{"formula": "Al5P2As3", "sg": "I-4m2", "xc": "DFT (PBEsol)", "theoretical smallest direct gap [eV]": 1.469}
{"formula": "In₃AlSc₂Y₂N₈", "sg": "No. 3", "xc": "DFT (PBEsol)", "theoretical smallest direct gap [eV]": 1.060}
{"formula": "ZnMgSi₂O₆", "sg": "No. 15", "case": "under +2.25% shear between [100] and [010]", "xc": "rSCAN", "remark": "doubtful: the cell may not be fully relaxed", "theoretical smallest direct gap [eV]": 4.886}
{"formula": "zinc-blende gallium(III) nitride", "sg": "No. 216", "case": "(001)-plane biaxial strain: +1.5%, cell clamped out of plane", "measured": "unstrained GaN (zincblende, F-43m): band gap 3.3 eV (0 K, direct)", "xc": "HSE06@PBE", "theoretical smallest direct gap [eV]": 2.477}
{"formula": "InLiCs₂Cl₄", "sg": "No. 99", "xc": "HSE06 hybrid DFT", "theoretical smallest direct gap [eV]": 4.176}
{"formula": "α-cristobalite-like carbon dioxide", "sg": "No. 92", "case": "+1% uniaxial deformation along [001]", "xc": "DFT (PBE)", "theoretical smallest direct gap [eV]": 6.676}
{"formula": "ScSbS₃", "sg": "No. 8", "case": "pressure: 1 GPa", "xc": "rev-vdW-DF2", "theoretical smallest direct gap [eV]": 0.746}
{"formula": "SnGe₇S₂Se₆", "sg": "No. 6", "case": "biaxial ε∥ = +0.8%, (001) plane", "xc": "rev-vdW-DF2", "theoretical smallest direct gap [eV]": 0.854}
{"formula": "rock-salt CaTe", "sg": "Fm-3m", "xc": "r²SCANh+D4+SOC", "theoretical smallest direct gap [eV]": 3.412}
{"formula": "lead sesquioxide", "sg": "No. 63", "xc": "DFT (PBE)", "theoretical smallest direct gap [eV]": 1.033}
{"formula": "ZnMgO₂", "sg": "No. 156", "measured": "ZnMgO2 (alloy, P63mc): band gap 4.5 eV (film)", "xc": "HSE06@PBE", "theoretical smallest direct gap [eV]": 3.460}
{"formula": "AlGa₂P₃", "sg": "No. 156", "case": "P3m1 chemical order, 33% hetero-pairs", "xc": "HSE06@PBE", "theoretical smallest direct gap [eV]": 2.357}